Simulation summary

| Compound | Symmetry | Case | Functional | Remark | Result | experiment |
|---|---|---|---|---|---|---|
| trigonal Nb$_6$Mg$_3$O$_{11}$ | P$\bar{3}$m1 | -1.5% (0001) biaxial strain | MACE-MPA-0 (machine-learned potential) | - | atomic volume 12 Å³ per atom | unstrained Nb6Mg3O11 (P-3m1): volume = 11.80 Å³/atom (diffraction) |
| CsNa2PO4 | I-42m | - | r2SCAN | doubtful | harmonic mean of the directional hole effective masses 2.067 m0 | - |
| Rb3NiH6 | Fm-3m | - | HSE06 | - | heat of formation -0.1 eV per atom | - |
| BaAu3Ge | I4mm | - | optB88-vdW | - | DOS within ~0.2 eV of E$_F$ 0.450 states/eV per atom | - |
| ZnY2Pd3 | P4/mmm | - | LDA | - | atomic volume 18 Å³ per atom | - |
| orthorhombic Al$_3$CoNi$_2$ | Cmmm | with the lattice vectors of Ru$_2$CoAl$_3$ | PBEsol | - | DOS within ~0.2 eV of E$_F$ 0.596 states/eV per atom; spin polarization ratio near the Fermi energy -9.25 %; highest spin magnetic moment among all atomic sites 0.477 μB | - |
| Ni12In2AlGa | I4/mmm | -0.8% biaxial strain in the (001) plane | PET-OMat-S (machine-learned potential) | - | atomic volume 12 Å³ per atom | - |
| monoclinic Al$_4$CuCo$_2$ | C2/m | - | r2SCAN | - | DOS within ~0.2 eV of E$_F$ 0.495 states/eV per atom; spin polarization ratio near the Fermi energy -46.41 %; highest spin magnetic moment among all atomic sites 1.250 μB | - |
| tetragonal ZnCaSb$_2$ | I4/mmm | - | SG4 | - | elastic modulus C$_{44}$ 23.24 GPa; Poisson's ratio from the Hill-averaged bulk and shear moduli 0.254; v$_L$ (polycrystal) 3.744 km s⁻¹; speed of sound (shear waves, polycrystal) 2.150 km s⁻¹; Θ$_D$ (elastic) 245.3 K | - |
| NbRu4Al3 | Cmmm | - | r2SCAN | - | atomic volume 14 Å³ per atom | - |
| LiScNbCoCu2Al3 | Pm | - | r2SCAN | - | mean Nb-site bond distance (CN = 11) 2.832 angstrom | - |
| tetragonal NbTaS$_8$ | P422 | - | r2SCAN | - | volumetric mass density 4.689 g/cc; average nearest-neighbor distance 2.239 angstrom; length of lattice vector a 5.527 angstrom; c 6.149 angstrom; mean S-site bond distance (CN = 5) 2.622 angstrom | - |
| orthorhombic NiTa$_5$ | Cmmm | - | SCAN | doubtful: it includes the strain energy of another functional's geometry | energy difference ΔE with respect to the P4/mmm phase 4.07 meV/atom | - |
| orthorhombic CoFe$_6$Mn | Pmm2 | - | PET-OMat-S (machine-learned potential) | - | lowest optical-branch frequency at the BZ center (negative for an imaginary mode) 110.5 cm^-1 | - |
| hexagonal Ti | P6/mmm | - | r2SCAN | - | atomic volume 17 Å³ per atom | Ti (P63/mmc): volume = 17.64 Å³/atom (diffraction) |
| NiIrGe2 | P21/m | - | HSE06 | - | atomic volume 14 Å³ per atom | - |
| monoclinic NiPtFe$_3$Cr | Pm | - | LAK | doubtful | magnetization M 1.0 μB/atom | - |
| tetragonal W$_2$SO$_5$ | P4mm | [001]–[110] shear strain: +3.6% | HSE06 | - | average nearest-neighbor distance 1.867 angstrom; shortest O–X distance (X in the first shell) 1.694 angstrom; first-shell O bond distance (max.) 1.895 angstrom | - |
| PtVSe₂Te₂ | P3̄m1 | - | HLE17 | - | DOS within ~0.2 eV of E$_F$ 0.565 states/eV per atom; spin polarization ratio near the Fermi energy 62.91 %; highest spin magnetic moment among all atomic sites 2.249 μB | - |
| trigonal Ni$_2$TiSi$_6$ | P$\bar{3}$m1 | - | LAK | - | DOS within ~0.2 eV of E$_F$ 0.339 states/eV per atom | - |
| Y2ScAlO6 | C2/m | - | WC | - | atomic volume 11 Å³ per atom | - |
| tetragonal GaCo$_2$U$_2$ | P4/mbm | - | rMS-RPBEl | doubtful: it includes the strain energy of another functional's geometry | heat of formation -0.2 eV per atom | - |
| rhombohedral GeI$_3$ | R$\bar{3}$ | under 8 GPa | HSE06+D3 | - | length of lattice vector a 6.571 angstrom; c 19.52 angstrom; volumetric mass density 6.188 g/cc; average nearest-neighbor distance 2.439 angstrom; shortest I–X distance (X in the first shell) 2.469 angstrom; first-shell I bond distance (max.) 2.469 angstrom | - |
| monoclinic C$_{18}$H$_{10}$S$_2$ | P2$_1$/c | - | r²SCAN+D4 | - | heat of formation 0.0 eV per atom | - |